(112̄0)-oriented Pb₃Sn₂SSe₄ surface in R3m, no. 160, slab thickness = 8.5 Å; MACE-MPA-0 (machine-learned potential); surface energy per unit area 0.2 J/m^2
FeS (iron monosulfide) in Pnma, no. 62; WC; volume 12 Å3/atom; vs experiment: FeS (P-62c): volume = 15.09 Å³/atom (diffraction)
Sn4Ge3 in C2/m, (001) surface, 18.4 Å film; PBEsol; workfunction 4.2 eV
(112̄0)-oriented GaInAsSb surface in R3m, no. 160, slab thickness = 8.8 Å; PBE; valence band maximum below the vacuum level 4.7 eV
(112̄0)-oriented Ga₂AlAs₃ surface in P3m1, no. 156, slab thickness = 10.1 Å; HSE06; computed minimum vertical band gap 1.779 eV
WMo3S2Te6 in Pm; HSE03; computed band gap Eg 0.9 eV
HfTiNb4Mn2P4 in Pm; RPBE; near-Fermi-level density of states (DOS, window half-width ≈ 0.4 eV) 0.583 states/eV per atom; spin polarisation near the Fermi level 1.16 %; maximum site-projected spin moment 1.909 Bohr magnetons
GaVC2 in R3m, (11-20) surface, 9.8 Å film; optB86b-vdW; valence band maximum below the vacuum level 4.7 eV
LaCuOSe (lanthanum copper oxyselenide) in P4/nmm, no. 129, lead replacing lanthanum, 1 of 8 replaced; PBEsol; lattice parameter a 4.019 angstrom; lattice constant c 8.743 angstrom; average nearest-neighbor distance at the 4-coordinate dopant site 2.415 angstrom; per-atom volume change ΔV/V0 1.298 %
thortveitite-type cadmium pyrovanadate; r2SCAN; computed band gap Eg 2.9 eV
(112̄0)-oriented Y₄CdAs₄S surface in R3m, no. 160, slab thickness = 6.8 Å; LDA; computed minimum vertical band gap 0.752 eV
(110)-oriented TaNbC₂ surface in P4/mmm, no. 123, slab thickness = 8.9 Å; r2SCAN+D3(BJ); surface energy per unit area 2.1 J/m^2
MoAl₅ in P6₃22, no. 182, neutral aluminum-site vacancy (site 2 of 3), 48 atoms/cell; r2SCAN; average displacement of first-nearest-neighbor atoms away from the defect site -0.041 angstrom; maximum change in position of a host atom 0.098 angstrom
AgCuNiSn in F-43m; MACE-MPA-0 (machine-learned potential); incompressibility 109 GPa
ZrTiC2 in R-3m, W substituting for Ti, 25% W; WC; near-Fermi-level density of states (DOS, window half-width ≈ 0.4 eV) 0.265 states/eV per atom
CdMgSSe in R3m, neutral H interstitial, 28-atom cell, from the pure elements; MACE-MPA-0+D3(BJ) (machine-learned potential); formation enthalpy 1.2 eV
(101̄0)-oriented 2H-gallium monophosphide surface, slab thickness = 13.5 Å; rev-vdW-DF2; electron affinity χ 4.0 eV; vs experiment: GaP (F-43m): electron affinity = 4 eV (300 K)
ZrTiS₄ in P3̄m1, no. 164, vanadium replacing titanium, 1 of 4 replaced; HSE06 (remark: doubtful: the step to a band edge, which was taken from another method's bands, may not hold here); computed occupied-unoccupied gap 0.000 eV
K2PtCl6-type rubidium hexachlorotellurate(IV), (111) slab, slab thickness = 18.3 Å; LDA (remark: doubtful: it includes the strain energy of another functional's geometry); surface energy per unit area 0.1 J/m^2
Ag (metallic silver), thin (0001)-oriented layer, thickness: approx. 7 Å; r2SCAN+rVV10; workfunction 4.6 eV
SnSi5C6 in P31m, (10-10) surface, 9.5 Å film; PBE; surface energy per unit area 2.4 J/m^2
GaAl₃O₆ in R3, no. 146, neutral aluminum-site vacancy (site 2 of 3), 40 atoms/cell; PBE (remark: doubtful); M_tot per cell 2.998 Bohr magnetons
InGaAl₂O₆ in Cm, no. 8; MACE-MPA-0 (machine-learned potential); volume 11 Å3/atom
TaWSi₄ in Cmmm, no. 65, neutral silicon-site vacancy (next to 5 Si, 3 Ta and 2 W), 36-atom host supercell, chemical potentials taken from the elemental phases; PBE (remark: doubtful: it includes the strain energy of another functional's geometry); formation enthalpy 3.0 eV
BaSb₂O₆ (barium metaantimonate) in P3̄1m, no. 162, neutral hydrogen at an interstitial site, 27 atoms/cell; PBE; computed width of the largest electronic gap close to EF 2.940 eV; computed occupied-unoccupied gap 0.000 eV
Hg₂ZnCdTe₄ in I4̄2m, no. 121; PET-OMat-S (machine-learned potential); volume 35 Å3/atom
Ga₃Al₅P₄Sb₄ in R3m, no. 160, neutral aluminum-site vacancy (site 3 of 5), 48 atoms/cell; PBE; average displacement of first-nearest-neighbor atoms away from the defect site -0.494 angstrom; maximum change in position of a host atom 2.077 angstrom
ScAlN2 in R-3m, neutral Sc vacancy, 28-atom cell, from the pure elements; RPBE (remark: doubtful: it includes the strain energy of another functional's geometry); formation enthalpy 8.1 eV
In₂O₃ (diindium trioxide) in C2/m, no. 12, (100) slab, slab thickness = 6.4 Å; PBE; electron affinity χ 5.4 eV; vs experiment: In2O3 (Ia-3): electron affinity = 4.45 eV
Sc₂TiSiO₇ in Cm, no. 8; PBEsol; formation energy per atom -3.3 eV atom⁻¹
ScGaN₂ in R3̄m, no. 166, carbon replacing nitrogen, 1 of 14 replaced; PBE; computed width of the largest electronic gap close to EF 1.192 eV; computed occupied-unoccupied gap 0.000 eV
MgZnO₂ in P4/mmm, no. 123; PBE; shear modulus (VRH average) 88.18 GPa; modulus of elasticity (Hill average) 223.3 GPa; highest Γ-point phonon frequency of the simulation cell 483.4 cm⁻¹; excess enthalpy over a mechanical mixture of Fm3̄m ZnO and Fm3̄m MgO -5.248 meV atom⁻¹; Poisson's ratio (Hill) 0.266; isotropic aggregate VP 7.371 km s⁻¹